1. IrInO4 (iridium indium oxide) (#13): r2SCAN lattice constant a 4.607 Å, lattice constant b 5.753 Å, lattice constant c 5.322 Å
2. Cu3SbSe4 (#215), substitutional P on the Se site (P_Se), 1/16 substitution: r2SCAN lattice constant a 5.635 Å, mean distance from the doped site to its 4 nearest neighbours 2.292 Å, change in volume per atom -1.225 %
3. MgC2 (magnesium carbide) (#136), substitutional Be on the Mg site (Be_Mg), 6.25% Be doping: HSE06 (remark: doubtful: the cell's symmetry or starting geometry may have kept it from a lower structure) lattice constant a 3.901 Å, lattice constant c 4.952 Å, mean distance from the doped site to its 2 nearest neighbours 1.775 Å, change in volume per atom -1.294 %
4. CaCuSb (calcium copper antimonide) (#194): PBEsol lattice constant a 4.409 Å, lattice constant c 8.052 Å [observed: a = 4.452, c = 8.133 Å (powder XRD)]
5. Zr2CuTe4 (Fd-3m): r2SCAN lattice constant a 11.71 Å
6. Co2HfGe2 (cobalt hafnium germanide) (#69): r2SCAN lattice constant a 5.340 Å, lattice constant b 5.341 Å, lattice constant c 9.934 Å, density 10.35 g/cm³, mean distance to the nearest neighbour 2.410 Å, mean distance from Ge to its 5 nearest neighbours 2.306 Å
7. K2PbZrTe4 (potassium lead zirconium telluride) (#10), substitutional Lu on the Zr site (Lu_Zr), 1/4 substitution: r2SCAN lattice constant a 7.919 Å, lattice constant b 4.423 Å, lattice constant c 8.502 Å, mean distance from the doped site to its 6 nearest neighbours 3.071 Å, change in volume per atom 0.343 %
8. Cd3Hg2Se5 (Imm2), Cl substituting for Se (site 1 of 3), 20% Cl: r2SCAN lattice constant a 4.363 Å, lattice constant b 22.07 Å, lattice constant c 6.281 Å, mean distance from the doped site to its 4 nearest neighbours 2.854 Å, change in volume per atom 3.806 %
9. Y2Sc2Ge2N (#139): r2SCAN lattice constant a 4.298 Å, lattice constant c 15.13 Å, density 5.073 g/cm³, mean distance to the nearest neighbour 2.488 Å, shortest distance between two atoms 2.149 Å
10. CaMnNiP2 (I-4m2): PBEsol lattice constant a 3.778 Å, lattice constant c 9.945 Å, density 5.044 g/cm³, mean distance to the nearest neighbour 2.379 Å, shortest distance between two atoms 2.230 Å
11. ScPb2BiO6 (scandium lead bismuth oxide) (#14): r2SCAN lattice constant a 5.829 Å, lattice constant b 5.845 Å, lattice constant c 10.10 Å
12. PdNi5 (P-62m), Al substituting for Ni (next to 9 Ni and 3 Pd), 1 in 30: r2SCAN lattice constant a 4.362 Å, lattice constant c 4.157 Å, mean distance from the doped site to its 12 nearest neighbours 2.528 Å, change in volume per atom 0.349 %